cubic zirconium nitride, +3% uniaxial strain along [111], other dimensions held; DFT-r2SCAN; computed energy gap: 0.00 eV [measured: unstrained ZrN (Fm-3m): band gap 0 eV (a metal, no gap)]
B2NP (P3m1, trigonal); AM05; computed energy gap: 0.33 eV
Nb4PdIn (P2/m, monoclinic); HSEsol+SOC; computed energy gap: 0.00 eV
BaLuO6Br (P312), at 6 GPa; r²SCAN+D3(BJ)-ATM; computed energy gap: 1.75 eV